First-principles data

We ran PET-OMat-S (machine-learned potential) on intermetallic Y3Au4 [R-3] and found that its formation energy is -0.90 eV per atom.
We ran DFT-PBE on V10BC9 [P3m1] and found that its net magnetization is 0.00 μB per atom.
When intermetallic Li9Sn4 [P6_3/mmc] (biaxial ε∥ = +1.6%, (0001) plane) is calculated with DFT-PBE, the average DOS within approximately ±0.4 eV of the Fermi level is 0.238 states/eV per atom, the strain energy is 2.126 meV per atom and the average in-plane stress (σxx + σyy)/2 (tensile > 0) is 1.261 GPa.
We ran PBE+SOC on B3 MgS and found that its VRH Poisson's ratio is 0.339, its isotropic aggregate VP is 6.293 km s⁻¹, its transverse acoustic velocity vT in polycrystalline form is 3.106 km s⁻¹ and its θD from elastic constants is 361.9 K.
We ran DFT-HSE06 on the cesium gold indium bromide Cs2AuInBr6 [I4/mmm] and found that its calculated bandgap energy is 1.71 eV.
When ZnCdSeO [I2_12_12_1] is calculated with MACE-MPA-0 (machine-learned potential), the V/N is 19.5 Å³ per atom.
When HfWO5 [Pm] (+1.5% uniaxial strain along [100]) is calculated with PET-OMAD-S (machine-learned potential), the V/N is 13.7 Å³ per atom.
When GaBNP [P3m1] (at a pressure of 10 GPa) is calculated with DFT-PBE, the wavenumber of the lowest-lying optical phonon at the Brillouin zone centre (negative if imaginary) is 154.0 cm⁻¹.
We ran HSE06+D3(BJ)-ATM on a sheet of indium sulfide InS (uniaxially strained in-plane by +1.6%, normal to a shortest lattice vector) and found that its IP is 6.94 eV.
We ran r2SCAN+D3(BJ) on AlB5N6 [P-6m2] and found that its V/N is 10.1 Å³ per atom.
We ran DFT (LDA) on Zr6TiN7 [R-3m] (+1.5% biaxial strain in the (0001) plane) and found that its V/N is 11.5 Å³ per atom.
We ran BLYP on the magnesium zinc nitride Mg3ZnN [Pm-3m] and found that its wavenumber of the lowest-lying optical phonon at the Brillouin zone centre (negative if imaginary) is 148.0 cm⁻¹.
When intermetallic Fe2PtNi [Pmmm] ((001) in-plane biaxial strain of +3%, no out-of-plane cell relaxation) is calculated with DFT-PBEsol, the calculated bandgap energy is 0.00 eV.
When the strontium tin molybdenum oxide SrSnMoO6 [P312] (lattice parameters set to CaSnMoO6 values) is calculated with DFT-PBEsol (remark: without LO-TO splitting), the highest phonon wavenumber at q = 0 (without LO–TO splitting) is 761 cm⁻¹.
We ran DFT-r2SCAN on BiAgCs2Cl6 double perovskite (remark: without LO-TO splitting) and found that its highest phonon wavenumber at q = 0 (without LO–TO splitting) is 275 cm⁻¹. In the lab, BiAgCs2Cl6 (Fm-3m) shows a highest zone-centre phonon of 282 cm⁻¹ (powder, Raman).
When the manganese copper arsenide Mn3CuAs2 [P4mm] (uniaxial strain ε = +2.4% along [110]) is calculated with DFT (LDA), the net magnetization is 1.17 μB per atom.
When intermetallic MoIr [P-3m1] is calculated with WC (remark: doubtful: it includes the strain energy of another functional's geometry), the formation energy is 0.10 eV per atom.
We ran PET-OMat-S (machine-learned potential) on PbZnSSe [P3m1] and found that its wavenumber of the lowest-lying optical phonon at the Brillouin zone centre (negative if imaginary) is 27.61 cm⁻¹.
We ran DFT (LDA) on the magnesium zinc bismuth iodide MgZnBiI [P3m1] and found that its calculated bandgap energy is 0.00 eV.
When the yttrium indium nitride Y2InN3 [P-3m1] (at a pressure of 10 GPa) is calculated with PBE+D3(BJ)-ATM (remark: without LO-TO splitting), the highest phonon wavenumber at q = 0 (without LO–TO splitting) is 596 cm⁻¹.
We ran DFT-PBEsol on hcp Co [P63/mmc] and found that its V/N is 10.4 Å³ per atom. Measurements on it find a volume of 11.07 Å³/atom (diffraction).
We ran PET-MAD-S 1.6 (machine-learned potential) on rock-salt VC [Fm-3m] (biaxial ε∥ = -0.8%, (001) plane) and found that its wavenumber of the lowest-lying optical phonon at the Brillouin zone centre (negative if imaginary) is 515.6 cm⁻¹.
When SnTiN2 [R-3m] (at 10 GPa) is calculated with DFT-PBEsol, the V/N is 11.4 Å³ per atom.
We ran WC on CaTiO2Te [P4/mmm] and found that its calculated bandgap energy is 0.65 eV.
When Zn2SSe [P-4m2] is calculated with GW (G₀W₀@PBE), the calculated minimum direct band gap is 2.534 eV.
When a sheet of tungsten vanadium sulfide WVS4 (ε_biax = +3% in plane) is calculated with DFT-r2SCAN, the E_vac − EF is 6.07 eV.
When Sr5Sb3O12 [P-1] (uniaxial strain ε = +1.6% along [010]) is calculated with MACE-MPA-0 (machine-learned potential), the strain energy is 1.531 meV per atom and the uniaxial stress (tension positive) is 2.093 GPa.
When ZrOS [P-4m2] is calculated with PBE+D3(BJ), the a is 3.715 Å, the length of lattice vector c is 8.331 Å, the calculated density is 4.022 g/cm3 and the average distance from each atom to its closest neighbor is 2.205 Å. As measured, ZrOS (cubic, P213) has a density of 4.87 g/cm³.
We ran DFT-PBE on the strontium hafnium ruthenium oxide Sr2HfRuO6 [C2/m] (remark: doubtful) and found that its highest spin magnetic moment among all atomic sites is 1.401 Bohr magnetons.
We ran PBEsol+U on the strontium europium oxide SrEu3O4 [Pm-3m] and found that its net magnetization is 2.62 μB per atom.
When the indium aluminum arsenide In2AlAs3 [P3m1] (lattice parameters set to In2AlSb3 values) is calculated with DFT-PBEsol, the average distance from each atom to its closest neighbor is 2.722 Å and the ⟨dNN⟩ (As site, 4-fold coordination) is 2.771 Å.
When Y2GeO5 [C2/c] is calculated with DFT-PBEsol, the minimum first-shell coordination distance d_min of Y is 2.190 Å and the maximum distance from Y to its first-shell neighbors is 2.613 Å.